Q: What does HSE06@PBE give for the (110) surface of chalcopyrite AgGaS2 [I-42d] (6.0 Å film)?
A: The calculated bandgap is 2.7 eV.
Measurements on bulk AgGaS2 (I-42d) find a band gap of 2.65 eV.

Q: What does HSEsol give for the (110) surface of chalcopyrite CuGaSe2 [I-42d] (8.0 Å film)?
A: The calculated bandgap is 2.0 eV.
When bulk CuGaSe2 (chalcopyrite, I-42d) is measured, the band gap is 1.64 eV (direct).

Q: What does HSE06@PBE give for monoclinic N4Si2Zr [P2_1/m]?
A: The calculated bandgap is 3.3 eV.

Task: estimate the HSE06@PBE result for orthorhombic zinc silicon nitride.
Answer: calculated bandgap 4.9 eV

Task: estimate the optB86b-vdW result for cassiterite (tin dioxide).
Answer: calculated bandgap 0.7 eV
Experiment gives SnO2 (P42/mnm) a band gap of 3.8 eV (rutile, powder, UV-vis-NIR diffuse reflectance).

Task: estimate the DFT (LDA) result for the (10-10) surface plane of trigonal CN2Zr3 [P-3m1] (8.5-Å-thick slab).
Answer: calculated bandgap 0.0 eV

Task: estimate the GW (G₀W₀@PBE) result for rhombohedral ordered Ga0.5Al1.5O3 [R3].
Answer: calculated bandgap 7.4 eV
In the lab, Ga0.5Al1.5O3 (alloy, R-3c) shows a band gap of 7.88 eV (film, XPS energy-loss onset).

Task: estimate the hybrid DFT (HSE06) result for the (110) surface plane of orthorhombic CO4Si [C222_1] (9.0-Å-thick slab).
Answer: calculated bandgap 6.7 eV

Q: What does DFT (LDA) give for the (010) surface plane of monoclinic ordered GaP0.25As0.75 [Cm] (10.1-Å-thick slab)?
A: The calculated bandgap is 0.9 eV.
Measurements on GaP0.25As0.75 (alloy, F-43m) find a band gap of 1.72 eV (film, photoluminescence).

Q: What does hybrid DFT (HSE06) give for the (11-20) surface plane of hexagonal Bi2CdK2Zn [P-6m2] (4.8-Å-thick slab)?
A: The calculated bandgap is 1.5 eV.

Task: estimate the optB88-vdW result for tetragonal Co3NV [P4/mmm].
Answer: calculated bandgap 0.0 eV

Q: What does HSE06@PBE give for a sheet of WMo2S6 [Cm] (1 layer)?
A: The calculated bandgap is 2.4 eV.